Computed values

r²SCAN+rVV10 gives RbDy2Cl7 (Pnma, no. 62) a maximum phonon frequency of 282 cm-1, a frequency of the uppermost LO branch as q → 0 of 282 cm-1, a mean phonon frequency of 151 cm-1, an equivalent Debye temperature for the first phonon frequency moment of 289 K, a maximum phonon gap of 0 cm-1 and a vibrational zero-point energy of 28.0 meV/atom.
r²SCAN gives orthorhombic Y2Mo3O12 (Pbcn) a maximum phonon frequency of 993 cm-1, a mean phonon frequency of 367 cm-1, an equivalent Debye temperature for the first phonon frequency moment of 705 K, a maximum phonon gap of 443 cm-1, a vibrational zero-point energy of 68.3 meV/atom and a cV(298 K) of 0.485 J/g·K.
r²SCAN+rVV10 gives BaSbBr (P2_1/m, no. 11) (remark: may be too low, without LO-TO splitting) a maximum phonon frequency of 159 cm-1.
r²SCAN gives MgZnPdO4 (Imma) a maximum phonon frequency of 687 cm-1, a frequency of the uppermost LO branch as q → 0 of 687 cm-1, a mean phonon frequency of 390 cm-1, an equivalent Debye temperature for the first phonon frequency moment of 748 K, a maximum phonon gap of 0 cm-1 and a vibrational zero-point energy of 72.5 meV/atom.
r²SCAN predicts that Ba5(PO4)3Br (P6_3/m, no. 176) has a maximum phonon frequency of 1073 cm-1, a frequency of the uppermost LO branch as q → 0 of 1073 cm-1, a mean phonon frequency of 382 cm-1, an equivalent Debye temperature for the first phonon frequency moment of 734 K, a maximum phonon gap of 342 cm-1 and a vibrational zero-point energy of 71.1 meV/atom.
r²SCAN gives W7Mo (R-3m) a maximum phonon frequency of 254 cm-1, a mean phonon frequency of 168 cm-1, an equivalent Debye temperature for the first phonon frequency moment of 323 K, a maximum phonon gap of 0 cm-1, a vibrational zero-point energy of 31.3 meV/atom and a cV(298 K) of 0.136 J/g·K.
r²SCAN gives wurtz-stannite Cu2FeSiS4 a maximum phonon frequency of 525 cm-1, a frequency of the uppermost LO branch as q → 0 of 524 cm-1, a mean phonon frequency of 239 cm-1, an equivalent Debye temperature for the first phonon frequency moment of 459 K, a maximum phonon gap of 106 cm-1 and a vibrational zero-point energy of 44.5 meV/atom.
r²SCAN predicts that MgTiO3 (P-1, no. 2) has a maximum phonon frequency of 930 cm-1, a frequency of the uppermost LO branch as q → 0 of 930 cm-1, a mean phonon frequency of 410 cm-1, an equivalent Debye temperature for the first phonon frequency moment of 786 K, a maximum phonon gap of 0 cm-1 and a vibrational zero-point energy of 76.2 meV/atom. Experiment gives MgTiO3 (R-3) a Debye temperature of 687 K (from elastic constants, from the density and sound velocities measured by Liebermann).
r²SCAN predicts that TaRuAs (F-43m) has a maximum phonon frequency of 305 cm-1, a frequency of the uppermost LO branch as q → 0 of 305 cm-1, a mean phonon frequency of 184 cm-1, an equivalent Debye temperature for the first phonon frequency moment of 353 K, a maximum phonon gap of 0 cm-1 and a vibrational zero-point energy of 34.2 meV/atom.
r²SCAN gives rock-salt LiBr (Fm-3m) a maximum phonon frequency of 357 cm-1, a frequency of the uppermost LO branch as q → 0 of 335 cm-1, a mean phonon frequency of 150 cm-1, an equivalent Debye temperature for the first phonon frequency moment of 287 K, a maximum phonon gap of 31 cm-1 and a vibrational zero-point energy of 27.8 meV/atom. Experiment gives it a zone-centre LO phonon of 325 cm⁻¹ (NaCl type, infrared reflectivity oscillator fit) and a Debye temperature of 250.6 K (rock salt, 295 K, from elastic constants, Hill average of room-temperature elastic constants).
r²SCAN+rVV10 gives KAmSe4 (P4/nbm, no. 125) a maximum phonon frequency of 264 cm-1, a mean phonon frequency of 120 cm-1, an equivalent Debye temperature for the first phonon frequency moment of 229 K, a maximum phonon gap of 92 cm-1, a vibrational zero-point energy of 22.2 meV/atom and a cV(298 K) of 0.242 J/g·K.
r²SCAN+U gives YFeF5 (C2/c) a maximum phonon frequency of 626 cm-1, a frequency of the uppermost LO branch as q → 0 of 626 cm-1, a mean phonon frequency of 249 cm-1, an equivalent Debye temperature for the first phonon frequency moment of 478 K, a maximum phonon gap of 0 cm-1 and a vibrational zero-point energy of 46.3 meV/atom.
r²SCAN predicts that Cu2MnSbS4 (I-42m, no. 121) (remark: has imaginary modes; may be too low, without LO-TO splitting) has a maximum phonon frequency of 313 cm-1.
r²SCAN+rVV10 gives InSnSe (P-3m1, no. 164) (remark: may be too low, without LO-TO splitting) a maximum phonon frequency of 214 cm-1.
r²SCAN gives La2B8O15 (P2/c, no. 13) a maximum phonon frequency of 1345 cm-1, a frequency of the uppermost LO branch as q → 0 of 1344 cm-1, a mean phonon frequency of 632 cm-1, an equivalent Debye temperature for the first phonon frequency moment of 1213 K, a maximum phonon gap of 0 cm-1 and a vibrational zero-point energy of 117.6 meV/atom.
r²SCAN gives GaCr3TiSe8 (R3m, no. 160) a maximum phonon frequency of 328 cm-1, a frequency of the uppermost LO branch as q → 0 of 325 cm-1, a mean phonon frequency of 178 cm-1, an equivalent Debye temperature for the first phonon frequency moment of 342 K, a maximum phonon gap of 10 cm-1 and a vibrational zero-point energy of 33.1 meV/atom.